Computed values

Calculations on BaHSBr (P63mc) with r²SCAN yield a mean atomic volume of 29.9 Å³/atom.
Calculations on Zn2SbBr (P-4m2) with TASK yield a directionally averaged hole effective mass (harmonic mean) of 0.347 m_0.
Calculations on K2PbSnCl6 (R3) with HSE06 yield a calculated smallest valence-to-conduction band gap at the same k-point of 3.697 eV.
With GGA-PBEsol, we obtain for ordered Sr0.5Ca0.5MoO4 (I-4) a polycrystalline transverse sound velocity of 2.749 km/s and a Debye temperature (elastic) of 383.5 K.
Calculations on Pb3MgS3Se (R3m) with GGA-PBEsol yield a compression modulus of 62 GPa.
With optB88-vdW, we obtain for ordered Cs0.25Rb0.75Sr0.5Ca0.5As (Fmm2) (external pressure of 1.5 GPa) a mean atomic volume of 35.8 Å³/atom.
With r²SCAN+rVV10, we obtain for Ti2N2O (C2/m) a formation enthalpy of -2.18 eV atom⁻¹.
Calculations on HfThI8 (I-4m2) with CAM-B3LYP+SOC yield a calculated band-gap energy of 4.58 eV.
Calculations on ordered CsAgSe0.5Te0.5 (P-6m2) with MACE-MPA-0 (machine-learned potential) yield a lowest optical phonon frequency at Γ (imaginary shown as negative) of 30.67 cm^-1.
With r²SCAN, we obtain for Mg2GeO4 (Fd-3m) (uniaxial [001] strain of +1.2%) a crystallographic density D_x of 4.372 g/cm³, an average nearest-neighbor distance ⟨d_NN⟩ of 1.865 Å, a minimum distance from Mg to its nearest neighbors of 2.057 Å, a longest Mg–X distance (X = first-shell neighbor) of 2.079 Å and a ⟨ε_⊥⟩ of -0.330 %. Experimentally, unstrained Mg2GeO4 (spinel, Fd-3m) has a density of 4.389 g/cm³ (single crystal, 298 K).
Calculations on rock-salt CaO (Fm-3m) (+2% (110) biaxial strain, out-of-plane dimension fixed) with r²SCAN (remark: without LO-TO splitting) yield a highest optical phonon frequency at Γ of 271 cm^-1. Measurements on unstrained CaO (Fm-3m) find a highest zone-centre phonon of 311 cm⁻¹.
Calculations on Li2AgPSeS3 (Cm) with GGA-PBEsol (remark: doubtful) yield an electron effective mass m* of 0.52 m_0.
Calculations on Na2MgSnSe4 (I-4) (at 1 GPa) with GGA-PBEsol yield a lowest optical phonon frequency at Γ (imaginary shown as negative) of 50.63 cm^-1, a direction-averaged optical dielectric constant of 5.534, an orientationally averaged refractive index in the long-wavelength limit of 2.352 and a signed birefringence (n_ε − n_ω) of -0.037.
With r²SCAN, we obtain for CsScTe2 (P63/mmc) a lowest optical phonon frequency at Γ (imaginary shown as negative) of 31.02 cm^-1, a direction-averaged optical dielectric constant of 6.926 and an orientationally averaged refractive index in the long-wavelength limit of 2.632.
Calculations on ordered Cd0.25Hg0.25Zn0.5S (Cm) (external pressure of 4 GPa) with DD-r²SCANH yield a calculated band-gap energy of 2.54 eV.
With GGA-PBEsol, we obtain for Ag2MgSiS3Se (Cm) a compression modulus of 64 GPa.
Calculations on ordered Ba0.25Sr0.5Ca0.25Se (Cmmm) (biaxially strained by +1.5% in the (010) plane) with GGA-PBEsol yield an E_strained − E_unstrained of 4.531 meV/atom and a ⟨σ_∥⟩ (tension positive) of 1.556 GPa.
Calculations on Ba4Ga4AlSi3 (I-42m) with MS0 (remark: doubtful: it includes the strain energy of another functional's geometry) yield a mixing energy relative to BaGaAl and BaGaSi in the P4/nmm structure of 8.242 meV/atom.
Calculations on In2Al3P4Sb (R3m) (-1% biaxial strain in the (11-20) plane) with r²SCAN (remark: without LO-TO splitting) yield a highest optical phonon frequency at Γ of 455 cm^-1.
Calculations on Sc2AgP2O (C2/m) with AM05 (remark: doubtful: it includes the strain energy of another functional's geometry) yield a formation enthalpy of -1.59 eV atom⁻¹.
Calculations on Ag7Sn (Fm-3m) with GFN1-xTB (tight binding) yield a mean atomic volume of 18.2 Å³/atom.
With GGA-PBEsol, we obtain for Mo3TiC2Sn2 (P3m1) a stiffness matrix element C44 of 73.36 GPa, a ν_H of 0.323, a polycrystalline longitudinal elastic wave velocity v_l of 5.725 km/s, a polycrystalline transverse sound velocity of 2.928 km/s and a Debye temperature (elastic) of 401.0 K.
With LDA, we obtain for CoPb2I6 (C2/m) a magnetic moment per atom of 0.29 μB per atom.
Calculations on ZrCoNiZn (F-43m) (uniaxial [111] strain of +0.5%) with r²SCAN yield a mean atomic volume of 13.6 Å³/atom.